First-principles data

Crystal, Symmetry, Case, Functional, Calculated band gap [eV], measured
Ba2ZrTiO6, "Pmm2, no. 25", -, r²SCAN, 2.79, "Ba2ZrTiO6 (alloy, Pm-3m): band gap 3.3 eV (diffuse reflectance)"
CdHgZn2S4, "P3m1, no. 156", "(0001) biaxial strain, ε_∥ = +2%, ε_⊥ = 0", HSE06@PBE, 1.60, -
ordered W0.5Mo0.5S2, "P-6m2, no. 187", -, PBE0@PBE, 1.95, "W0.5Mo0.5S2 (alloy, P63/mmc): band gap 1.4 eV (photoluminescence at ambient conditions)"
Pt3NiGeSi3, "Pm, no. 6", -, r2SCAN+rVV10, 0.00, -
rock-salt lanthanum nitride, "Fm-3m, no. 225", -, PBEsol, 0.00, -
TiO2, P3221, +2.4% biaxial strain in the (11-20) plane, GW (G0W0 from PBE), 5.51, TiO2 (TiO2(B)): band gap 3.0 eV (n-type)
PdNiGe2, "Pmn2_1, no. 31", -, LAK, 0.00, -
CdMgCl4, -, "sheet, +0.8% biaxial strain in its plane", GLLB-SC, 6.77, -